{"compound": "AcCrGeO6", "space_group": "P-31c", "method": "r²SCAN+U", "volume [Å³ per atom]": 13}
{"compound": "Sc3ZnAl2", "space_group": "P4/mmm", "method": "r2SCAN", "volume [Å³ per atom]": 19}
{"compound": "RbRh3S5", "space_group": "C2/m", "method": "r2SCAN", "volume [Å³ per atom]": 19}
{"compound": "Zr3Rh4Si4", "space_group": "Immm", "method": "r2SCAN", "volume [Å³ per atom]": 16}
{"compound": "MgRh2Si", "space_group": "P4/mmm", "method": "r2SCAN", "volume [Å³ per atom]": 14}
{"compound": "LiZn13", "space_group": "Fm-3c", "method": "r2SCAN", "volume [Å³ per atom]": 16}
{"compound": "PbTe", "space_group": "I4/mmm", "observed": "PbTe (Fm-3m): volume 29.18 Å³/atom (diffraction)", "method": "r²SCAN+rVV10", "volume [Å³ per atom]": 36}
{"compound": "NiPtSn2", "space_group": "P-3m1", "method": "r2SCAN", "volume [Å³ per atom]": 19}
{"compound": "Y3Mg9Pd2", "space_group": "Immm", "method": "r2SCAN", "volume [Å³ per atom]": 23}
{"compound": "TaNb2Te6", "space_group": "C2/m", "method": "r²SCAN+rVV10", "volume [Å³ per atom]": 27}
{"compound": "Na2YGaCl6", "space_group": "R3", "method": "r²SCAN+rVV10", "volume [Å³ per atom]": 27}
{"compound": "CuIrS2", "space_group": "C2/m", "method": "r2SCAN", "volume [Å³ per atom]": 17}
{"compound": "RbMgSn", "space_group": "C2/m", "method": "r2SCAN", "volume [Å³ per atom]": 36}
{"compound": "Cs2HgBrCl3", "space_group": "Immm", "method": "r²SCAN+rVV10", "volume [Å³ per atom]": 36}
{"compound": "Ca2Ni2GeSi", "space_group": "P4mm", "method": "r2SCAN", "volume [Å³ per atom]": 19}
{"compound": "Ba2Au2BiSb", "space_group": "P-6m2", "method": "r²SCAN+rVV10", "volume [Å³ per atom]": 31}
{"compound": "PrNiIn4", "space_group": "Cmcm", "method": "r2SCAN", "volume [Å³ per atom]": 23}
{"compound": "Ni2RhCu5", "space_group": "Pbam", "method": "r2SCAN", "volume [Å³ per atom]": 12}
{"compound": "Sr2Pt4Zn3Al", "space_group": "P-4m2", "method": "r2SCAN", "volume [Å³ per atom]": 19}
{"compound": "NaTl2Rh3O8", "space_group": "R3m", "method": "r2SCAN", "volume [Å³ per atom]": 13}
{"compound": "Rb3K2TlBr6", "space_group": "C2/m", "method": "r²SCAN+rVV10", "volume [Å³ per atom]": 38}
{"compound": "Co2AlGe2", "space_group": "P-3m1", "method": "r2SCAN", "volume [Å³ per atom]": 13}
{"compound": "NbV3Cr4", "space_group": "P4/mmm", "method": "r2SCAN", "volume [Å³ per atom]": 13}
{"compound": "TaNiS5", "space_group": "Cmcm", "method": "r²SCAN+rVV10", "volume [Å³ per atom]": 18}